Computed values

PET-OMat-S (machine-learned potential) predicts that CaSiN₂ in I4̄2d, No. 122 has a bulk modulus K of 134 GPa. r2SCAN+SOC predicts that the point defect W_Zr (site 1 of 2) in ordered Hf₀.₂Zr₀.₈C in C2/m, No. 12 (1 in 12) has a near-Fermi-level density of states (DOS, window half-width ≈ 0.4 eV) of 0.180 states/eV per atom. MGGAC predicts that the point defect Mn_Sb (5-fold site) in stibnite (Sb₂S₃) (1 in 16) has a net μ_spin per cell of 3.989 μB and a largest atomic spin magnetic moment of 3.825 μB. PBEsol predicts that the neutral point defect V_Ru in rutile RuO₂ (24-atom cell) has a near-Fermi-level density of states (DOS, window half-width ≈ 0.4 eV) of 0.544 states/eV per atom. WC gives a (112̄0)-oriented surface of ordered InTe₀.₅Se₀.₅ in R3̄m, No. 166 (6.4 Å film) a near-Fermi-level density of states (DOS, window half-width ≈ 0.2 eV) of 0.469 states/eV per atom. PBEsol+U gives a (100)-oriented surface of H₂MnOCl₂ in Pnma, No. 62 (8.9 Å film) an electron affinity χ of 2.21 eV. PBEsol predicts that a (112̄0)-oriented surface of KCuSe in P6₃/mmc, No. 194 (6.2 Å film) has a surface energy of 0.39 J m⁻². PBEsol predicts that the neutral point defect Se_S in Y₂SSeH₂ in P3̄m1, No. 164 (54-atom cell) has a calculated largest spacing between adjacent energy levels near the Fermi level of 1.769 eV and a calculated highest occupied to lowest unoccupied eigenvalue gap of 1.769 eV. HSE06 gives a (100)-oriented surface of Sr₂Ag₂In in C2/c, No. 15 (15.4 Å film) a calculated band gap Eg of 0.00 eV. MACE-MPA-0+D3(BJ) (machine-learned potential) gives the neutral point defect V_Si in SrCaSi in F4̄3m, No. 216 (24-atom cell, from the pure elements) a ΔEf of 2.09 eV. r²SCAN predicts that a (110)-oriented surface of CaY₂Au₂CuIn₃ in Amm2, No. 38 (7.1 Å film) has a vacuum work function of 3.28 eV. r²SCAN predicts that Hf₅In₃ in P6₃/mcm, No. 193 has a lattice constant a of 8.406 angstrom and a lattice constant c of 5.778 angstrom. r²SCAN predicts that Pb₃CdSeTe₃ in Cm, No. 8 has a V/N of 32.2 Å3/atom. PBEsol gives the (010) surface of Sr5N2S2 in C2/m (7.3 Å film) a surface energy of 0.65 J m⁻². PBEsol predicts that CsCaSbCl₆ in P312, No. 149 has a lowest optical phonon frequency at Γ (imaginary shown as negative) of 29.71 1/cm. HSE06 gives a neutral Ca vacancy (next to 12 Ag, 3 Ca and 1 Ga) in Ca3Ag8Ga in Cm (36-atom cell, from the pure elements) (remark: doubtful: it includes the strain energy of another functional's geometry) a ΔEf of 1.38 eV. r²SCAN predicts that the neutral point defect V_Sn in YAu₄Sn in P4/mmm, No. 123 (24-atom cell) has a near-Fermi-level density of states (DOS, window half-width ≈ 0.4 eV) of 0.359 states/eV per atom. r²SCAN gives WMo₂Cr in F4̄3m, No. 216 a formation enthalpy of 0.12 eV atom⁻¹. r2SCAN+rVV10 gives the (100) surface of Na2TlPS4 in I-42m (10.6 Å film) a VBM depth below vacuum of 5.78 eV. MACE-MPA-0 (machine-learned potential) predicts that PbZrO₃ in P2₁/c, No. 14 has a V/N of 15.5 Å3/atom. In experiments on PbZrO3 (Pbam), the volume is 14.25 Å³/atom (300 K, diffraction). LDA predicts that a sheet of BiSb2Te4 in R-3m (1 layer) has a formation enthalpy of -0.03 eV atom⁻¹. PBEsol gives Li₄IrO₄ in I4/m, No. 87 (remark: not the ground state) a single-crystal elastic constant C44 of 31.34 GPa, a largest atomic spin magnetic moment of 1.377 μB, an isotropic Poisson ratio (VRH) of 0.319, an isotropic aggregate VP of 4.150 km/s, a speed of sound (shear waves, polycrystal) of 2.138 km/s and a Debye temperature from elastic constants of 327.4 K. r2SCAN+SOC gives the (110) surface of TiTa4W5 in P4/mmm (9.0 Å film) (remark: doubtful: it includes the strain energy of another functional's geometry) a surface energy of 2.94 J m⁻². r²SCAN gives the neutral point defect Al_Fe (next to 2 Al and 12 Fe) in Fe₈Al in I4/mmm, No. 139 (27-atom cell) (remark: doubtful) a net μ_spin per cell of 58.57 μB.